Formula; Space group; Case; Functional; Remark; Result; lab value
Σ83 (735)[11-2] symmetric tilt grain boundary in diamond-cubic Si; -; -; DFT-HSE06; from thin grains and few k-points, so it can be tenths of an eV off; "theoretical bandgap 1.50 eV; highest occupied level relative to the bulk valence band maximum -0.10 eV; lowest empty level relative to the bulk CBM 0.26 eV"; -
free-standing monolayer MoS2 (2H) under 2% biaxial tension; -; -; DFT-HSE06; -; theoretical bandgap 1.75 eV; -
the Σ3 (112)[1-10] symmetric tilt grain boundary in diamond-cubic Ge; -; -; DFT-HSE06; from thin grains and few k-points, so it can be tenths of an eV off; "theoretical bandgap 1.02 eV; highest occupied level relative to the bulk valence band maximum -0.28 eV; lowest empty level relative to the bulk CBM 0.02 eV"; -
Σ11 (332)[1-10] symmetric tilt grain boundary in rock-salt MgO; -; -; DFT-HSE06; "from thin grains and few k-points, so it can be tenths of an eV off; the two grains' band edges are offset, which narrows the gap"; "theoretical bandgap 4.43 eV; highest occupied level relative to the bulk valence band maximum 0.80 eV; lowest empty level relative to the bulk CBM -1.26 eV"; -
cubic ZrN; #225; free-standing [110] nanowire (d = 0.43 nm), wire stoichiometry Zr₂N₂, 4 atoms in the 1D unit cell; RPBE on rescaled r2SCAN geometries; -; theoretical band gap 0.34 eV; undoped ZrN (Fm-3m): band gap 0 eV (a metal, no gap)
monoclinic HfO₂; #14; cleavage fracture on (-111) planes, baddeleyite form, cell edges a < b < c, 100° between a and c, bulk layer spacing 0.67 Å at the cut, each face ending in oxygen; DFT-r2SCAN; on a k-mesh that may miss the band edges; "theoretical E_g (rigid opening δ = 1.05 Å) 3.77 eV; theoretical E_g (rigid opening δ = 1.4 Å) 3.59 eV; theoretical E_g (rigid opening δ = 1.9 Å) 3.41 eV; theoretical E_g (rigid opening δ = 2.6 Å) 3.13 eV; theoretical E_g (rigid opening δ = 3.6 Å) 3.02 eV"; -
Al2O3; R-3c; corundum-type structure, in compression along [2-1-10], other stresses relaxed; HSE06 on r2SCAN geometries; on a coarse k-mesh that may miss the band edges; band-gap energy at the highest point of the r2SCAN stress–strain curve 7.60 eV; -
hexagonal Si₃N₄; #176; β-Si₃N₄-type phase, compressive loading in the [2-1-10] direction, remaining stresses relaxed to zero; HSE06 on r2SCAN geometries; "the structure may change to another form before the highest stress; on a coarse k-mesh that may miss the band edges"; band-gap energy at the highest point of the r2SCAN stress–strain curve 2.36 eV; -
AlN; #186; ordered alloy formed by replacing 1 out of every 8 Al atoms with Mn, B4 parent lattice, cell formula Al₇MnN₈, cell symmetry P3m1, total charge 0, tensile axis [0001], uniaxial stress conditions; DFT-r2SCAN; on a coarse k-mesh that may miss the band edges; HOMO–LUMO gap at the maximum r2SCAN stress (zero if the dopant introduces carriers) 0.00 eV; -
cubic AlAs; #216; cleavage fracture on (110) planes, interlayer spacing 2.01 Å at the cut, mixed Al/As termination on both faces; DFT-r2SCAN; on a k-mesh that may miss the band edges; "theoretical E_g (rigid opening δ = 1.05 Å) 1.50 eV; theoretical E_g (rigid opening δ = 1.4 Å) 1.34 eV; theoretical E_g (rigid opening δ = 1.9 Å) 1.20 eV; theoretical E_g (rigid opening δ = 2.6 Å) 1.05 eV; theoretical E_g (rigid opening δ = 3.6 Å) 1.01 eV"; -
GaN; P63mc; wurtzite structure, in shear on (10-10) along [0001], other stresses relaxed; HSE06 on r2SCAN geometries; "past the first instability in r2SCAN; on a coarse k-mesh that may miss the band edges"; band-gap energy at the highest point of the r2SCAN stress–strain curve 1.31 eV; -
rhombohedral LiNbO₃; #161; LiNbO₃ structure, sheared on the (0001) plane in the [2-1-10] direction, all other stresses zero; HSE06 on r2SCAN geometries; on a coarse k-mesh that may miss the band edges; band-gap energy at the highest point of the r2SCAN stress–strain curve 4.92 eV; -
monoclinic Ga₂O₃; #12; β-Ga2O3 type, a > c > b, monoclinic angle 104°, pure shear stress on the (100) plane in the [010] direction; DFT-r2SCAN; "on a k-mesh that may miss the band edges; past the first instability in r2SCAN"; theoretical E_g at 15.8% strain in shear 2.53 eV; -
free-standing monolayer 1T-HfSe2; -; -; DFT-HSE06; -; theoretical bandgap 1.36 eV; -
LiTaO3; R3c; LiNbO3-type structure, in tension along [0001], other stresses relaxed; DFT-r2SCAN; on a k-mesh that may miss the band edges; "theoretical E_gap (tensile strain = 0%) 4.34 eV; theoretical E_gap (tensile strain = 1%) 4.31 eV; theoretical E_gap (tensile strain = 2.5%) 4.26 eV; theoretical E_gap (tensile strain = 5%) 4.20 eV; theoretical E_gap (tensile strain = 7.5%) 4.18 eV; theoretical E_gap (tensile strain = 10%) 4.20 eV"; -
free-standing monolayer GaTe; -; -; r2SCAN+rVV10 + spin-orbit coupling; -; theoretical bandgap 1.71 eV; -
free-standing monolayer TiS3; -; -; DFT-HSE06; -; theoretical bandgap 1.09 eV; -
cubic InP; #216; stretched along [211], otherwise unconstrained; DFT-r2SCAN; on a k-mesh that may miss the band edges; "theoretical E_gap (tensile strain = 0%) 1.02 eV; theoretical E_gap (tensile strain = 1%) 0.96 eV; theoretical E_gap (tensile strain = 2.5%) 0.87 eV; theoretical E_gap (tensile strain = 5%) 0.69 eV; theoretical E_gap (tensile strain = 7.5%) 0.50 eV; theoretical E_gap (tensile strain = 10%) 0.33 eV"; -
C; #227; ordered alloy formed by replacing 1 out of every 16 C atoms with Sn, neutral C₁₅Sn supercell, space group F-43m, uniaxial tension along [111], all other stress components relaxed; HSE06 on r2SCAN geometries; on a coarse k-mesh that may miss the band edges; HOMO–LUMO gap at the maximum r2SCAN stress (zero if the dopant introduces carriers) 2.16 eV; -
(210) twin boundary in the monoclinic phase of ZrO₂; -; -; DFT-HSE06; "from thin grains and few k-points, so it can be tenths of an eV off; the two grains' band edges are offset, which narrows the gap"; "theoretical bandgap 5.01 eV; highest occupied level relative to the bulk valence band maximum -0.03 eV; lowest empty level relative to the bulk CBM -0.03 eV"; -